DFT results

Compound & Space group & System & Functional & Remark & Top optical phonon [cm⁻¹] & experimental value \\
\hline
BeCu₂Br₄ & I-42m & - & MACE-MPA-0 (machine-learned potential) & without LO-TO splitting & 439 & - \\
SrAgO2 & P4/mmm & +1.6% uniaxial strain along [001], other dimensions held & GGA-PBEsol & without LO-TO splitting & 564 & - \\
K₄CaSnSe₂Te₂ & Pm & - & r²SCAN & without LO-TO splitting & 258 & - \\
chalcopyrite CuInTe₂ & - & -1% uniaxial strain along [100] & r²SCAN & without LO-TO splitting & 172 & - \\
rocksalt ZnO & Fm-3m & - & GGA-PBEsol & without LO-TO splitting & 236 & ZnO (P63mc): highest zone-centre phonon 552 cm⁻¹ (the silent B1 mode, at 10 K, by inelastic neutron scattering, on a single crystal) \\
CdSnO₃ & P2₁/m & -2.25% uniaxial strain along [010], other dimensions held & GGA-PBEsol & without LO-TO splitting & 668 & - \\
BiAlO₂S & P4mm & - & BLYP & without LO-TO splitting & 526 & - \\
HfV3P2 & I4mm & +0.75% biaxial strain in the (110) plane & HSE & without LO-TO splitting & 435 & - \\